## NaBC in P-6m2
QSGW with the vertex results
band gap by QSGW with the vertex: 1.42 eV
least direct gap by QSGW with the vertex: 1.42 eV

## orthorhombic GeS in Pnma
QSGW with the vertex results
band gap by QSGW with the vertex: 1.19 eV
least direct gap by QSGW with the vertex: 1.76 eV
experimental value: band gap = 1.56 eV (orthorhombic layered alpha-GeS, 300 K, optical absorption), smallest direct gap = 1.59 eV (single crystal, 295 K, photoreflectance)

## Sr3SnTe4 in R3m
QSGW with the vertex results
band gap by QSGW with the vertex: 1.58 eV
least direct gap by QSGW with the vertex: 1.58 eV

## Ca2CdO3 in C2/m
QSGW with the vertex results
band gap by QSGW with the vertex: 5.29 eV
least direct gap by QSGW with the vertex: 5.58 eV

## CuAlP2Se6 in R3
QSGW with the vertex results
band gap by QSGW with the vertex: 2.50 eV
least direct gap by QSGW with the vertex: 2.55 eV

## Ru4PoTe7 in R3
QSGW with the vertex results
band gap by QSGW with the vertex: 0.70 eV
least direct gap by QSGW with the vertex: 0.84 eV

## YCdScTe4 in Imma
QSGW with the vertex results
band gap by QSGW with the vertex: 1.02 eV
least direct gap by QSGW with the vertex: 1.02 eV

## calcite-type indium orthoborate
QSGW with the vertex results
band gap by QSGW with the vertex: 6.47 eV
least direct gap by QSGW with the vertex: 6.98 eV
experimental value: band gap = 5.4 eV (powder)